DFT-HSE06 gives CsCl-type BrCs (-1.6% biaxial strain in the (110) plane) a theoretical lowest direct bandgap of 5.556 eV, a strain energy per atom of 1.798 meV per atom and an average of the two in-plane principal stresses (tension taken as positive) of -0.444 GPa. In the lab, unstrained BrCs (Pm-3m) shows a band gap of 7.18 eV. AK13 predicts that Sn2Ge3Se5 (R-3m) has a theoretical lowest direct bandgap of 0.324 eV. AK13 gives B-O5Ta2 (C2/c, monoclinic) (-4.5% uniaxial strain along [100]) a theoretical lowest direct bandgap of 4.123 eV. In experiments on unstrained O5Ta2 (Amm2), the band gap is 4.0 eV (powder, diffuse reflectance). r2SCANh gives triclinic Ag2Mo2O7 (+1% biaxial strain in the (100) plane) a theoretical lowest direct bandgap of 3.136 eV. Experimentally, unstrained Ag2Mo2O7 (P-1) has a smallest direct gap of 2.71 eV (diffuse reflectance).